DFT results

DFT (r2SCAN) run on As1 Se4 Tl3 Zn1 (No. 1), under biaxial strain of +0.5% in the (001) plane finished: calculated E_g = 0.35 eV
hybrid DFT (HSE06) run on Pb3 S2 Te1 (No. 15) finished: calculated E_g = 0.95 eV
PBEsol+DMFT run on Mn6 N2 Sn1 Zn1 (No. 123), under uniaxial strain of +3% in the [100] direction finished: calculated E_g = 0.00 eV
hybrid DFT (HSE06) run on silicon disulfide (No. 5) finished: calculated E_g = 4.19 eV
hybrid DFT (HSE06) run on Fe3 N2 (No. 167), 120° spin configuration (remark: doubtful) finished: calculated E_g = 0.35 eV
DFT (r2SCAN) run on Pd5 Si2 (No. 15), at 4 gigapascals finished: calculated E_g = 0.00 eV
hybrid DFT (HSE06) run on Pb6 S1 Te5 (No. 12), under biaxial strain of -1% in the (010) plane finished: calculated E_g = 1.04 eV
evGW0@r²SCAN run on epsilon-InSe (P-6m2), +1.2% uniaxial strain along [11-20] finished: calculated E_g = 1.36 eV; vs measured: unstrained InSe (P-6m2): band gap 1.31 eV (4 K, near-band-edge photoluminescence peak)